Computed values

crystal	symmetry	system	measured	theory	V/N [A^3/atom]
trigonal GeSiCSn	P3m1	-	-	PET-OMAD-S (machine-learned potential)	18
orthorhombic PbSnTe2	Pmma	-1% biaxial strain in the (001) plane	-	PBEsol	32
rhombohedral In4PAs3	R3m	+4.5% biaxial strain in the (0001) plane	-	PBE+D3(BJ)	30
rhombohedral MgZnO2	R-3m	-	-	revPBE+D3(BJ)	10
LiTl2InF6	Fm-3m	+1% uniaxial strain along [001]	-	PET-OMAD-S (machine-learned potential)	15
orthorhombic MgZn2O3	Cmc2_1	-1.5% biaxial strain in the (001) plane	-	rigid-ion Morse (force field)	12
GeSiO4	I-4	+2% uniaxial strain along [001]	-	PBEsol	16
monoclinic Nb2AsP	Cc	+0.8% biaxial strain in the (001) plane	-	MACE-MPA-0 (machine-learned potential)	17
SnSi3C2Ge2	Cm	+0.5% biaxial strain in the (010) plane	-	PET-OMAD-S (machine-learned potential)	16
hexagonal Lu2ZrN2S2	P-6m2	-	-	PET-OMAD-S (machine-learned potential)	18
tetragonal GaBP2	P-4m2	-	-	PET-OMat-S (machine-learned potential)	16
tetragonal Sc3InN4	I4/mmm	-	-	PBEsol	12
orthorhombic Cs2MnS2	Ibam	-2% uniaxial strain along [001]	unstrained Cs2MnS2 (Ibam): volume 33.54 Å³/atom (diffraction)	PET-OMat-S+D3(BJ) (machine-learned potential)	32
orthorhombic TiMo	Cmmm	-	-	r2SCAN	16
monoclinic Pd2Au3Cu2Si3	P2/m	-0.8% uniaxial strain along [010]	-	MACE-MPA-0 (machine-learned potential)	16
tetragonal Cd2TeS	P4/mmm	-	-	r2SCAN	24